PBEsol gives Au at the Co position (Au$_\text{Co}$) in CoCu$_{6}$Al (No. 166) (1 in 4) a density of states within about 0.4 eV of the Fermi level of 0.575 states/eV per atom, a spin polarisation near the Fermi level of -40.75 %, a net spin moment of the cell of 4.151 μB and a largest spin moment on one atom of 1.379 μB.
HSE06 gives Sc$_{2}$PAsO$_{8}$ (No. 65) a lattice constant a of 6.280 Å, a lattice constant b of 6.650 Å, a lattice constant c of 5.743 Å, a density of 4.484 g/cm³, a mean distance to the nearest neighbour of 1.784 Å and a mean distance from As to its 6 nearest neighbours of 1.861 Å.
BEEF-vdW gives Fe$_{6}$IrPtAl$_{8}$ (No. 139) a net moment of 0.17 μB per atom.
PBEsol predicts that the Ir$_{4}$CuGa$_{3}$(100) surface (No. 139) (8.5 Å film) has a density of states within about 0.2 eV of the Fermi level of 0.589 states/eV per atom.
N12 gives Pd$_{2}$PtNiS$_{8}$ (No. 12) (remark: doubtful: it includes the strain energy of another functional's geometry) an energy of formation of -0.12 eV per atom.
PBEsol predicts that MgGaAlSe$_{2}$S$_{2}$ (No. 5) (remark: doubtful) has a hole mass (harmonic mean over directions) of 0.560 m_e.
PBEsol predicts that Rh$_{6}$SnPb (No. 65) (remark: doubtful: it relaxed to a cell whose proportions differ from the given one's by over 8%) has a longitudinal speed of sound in a polycrystal of 5.079 km/s, a transverse speed of sound in a polycrystal of 2.532 km/s and an elastic Debye temperature of 341.4 K.
PET-OMat-S (machine-learned potential) predicts that a 2D form of ordered GeS$_{1.5}$Te$_{0.25}$Se$_{0.25}$ has an energy of mixing from Ge2S3Se and Ge2S3Te as such sheets of 1.120 meV/atom.
TM predicts that Fe$_{2}$AlB$_{2}$ MAB phase has a density of states within about 0.4 eV of the Fermi level of 0.352 states/eV per atom, a spin polarisation near the Fermi level of -3.34 % and a largest spin moment on one atom of 1.346 μB. In experiments on it, the ordered moment is 1 μB (orthorhombic AlFe2B2 type, powder, for Fe, magnetometry).
MACE-MPA-0 (machine-learned potential) predicts that the ordered Ba$_{2.5}$Ca$_{0.5}$Mg$_{2}$(101) surface (No. 123) (12.6 Å film) has a surface energy of 0.40 J/m².
r²SCAN predicts that TlHgInBr$_{3}$Cl$_{3}$ (No. 1) has a bulk modulus of 14 GPa.
LDA gives the Cs$_{2}$KRhCl$_{6}$(110) surface (No. 225) (11.2 Å film) an electron affinity of 4.39 eV.
r2SCAN+D3(BJ) predicts that a neutral Ga-on-Cu antisite in CaCu2Ga3 (P6/mmm) (36-atom cell) has a density of states within about 0.4 eV of the Fermi level of 0.235 states/eV per atom.
PET-OMat-S (machine-learned potential) gives CoPd$_{2}$GeSb$_{7}$ (No. 1) (remark: doubtful: the cell and its end members may not have kept one structure) an energy of mixing from CoPd2Sb8 and CoPd2Ge8 in the P-1 structure of 0.183 meV/atom.
PET-OMat-S (machine-learned potential) predicts that a neutral interstitial Ar atom (Ar$_\text{i}$) in LaPt$_{2}$Zn$_{4}$ (No. 136) (28-atom cell, from the pure elements) has a defect formation energy of 4.58 eV.
r²SCAN gives the (110) surface of W2PtPd3 (Pmm2) (4.5 Å film) a mean distance to the nearest neighbour of 2.588 Å, a distance between the film's outermost nuclei of 2.470 Å and a shortest distance between two atoms of 2.413 Å.